HSE06 gives LiGeTe2 (space group P-1) a calculated Eg (direct) of 1.25 eV.
HSE06 predicts that Hg3BeS4 (space group I-42m) has a calculated Eg (direct) of 1.41 eV.
r2SCANh gives Cu2SiTe3 (space group Cc) a calculated Eg (direct) of 1.02 eV, a D_calc of 5.74 g cm⁻³ and a ΔE vs. competing phases of 7 meV atom⁻¹. When Cu2SiTe3 (cubic or tetragonal) is measured, the density is 5.47 g/cm³ (300 K).
HSE06 predicts that gamma-TaON has a calculated Eg (direct) of 3.66 eV. Measurements on it find a smallest direct gap of 2.59 eV (powder, optical).
HSE06 gives RaVSe3 (space group Cmc21) a calculated Eg (direct) of 1.28 eV.
HSE06 gives LuInO3 (space group Ibca) a calculated Eg (direct) of 3.60 eV and a calculated electronic band gap Eg with SOC included of 3.59 eV.
HSE06 predicts that K3Ta(O2)4 (space group I-42m) has a calculated Eg (direct) of 5.55 eV, a D_calc of 3.78 g cm⁻³ and a ΔE vs. competing phases of 117 meV atom⁻¹.
HSE06+D3 predicts that NaCuTe (space group P4/nmm) has a calculated Eg (direct) of 1.97 eV, a D_calc of 5.68 g cm⁻³ and a ΔE vs. competing phases of -47 meV atom⁻¹.
r2SCAN gives Lu2ZrO5 (space group C2/c) a calculated Eg (direct) of 4.72 eV.
HSE06 gives mullite-type BiMn2O5 a calculated Eg (direct) of 2.83 eV. Measurements on it find a band gap of 1.2 eV (approximate value).
r2SCAN predicts that Tl2PbZrS4 (space group C2/c) has a calculated Eg (direct) of 1.90 eV.
HSE06 predicts that 2H-MoSe2 has a calculated Eg (direct) of 1.87 eV. Measurements on it find a smallest direct gap of 1.57 eV (300 K, A exciton transition energy, exciton binding not added).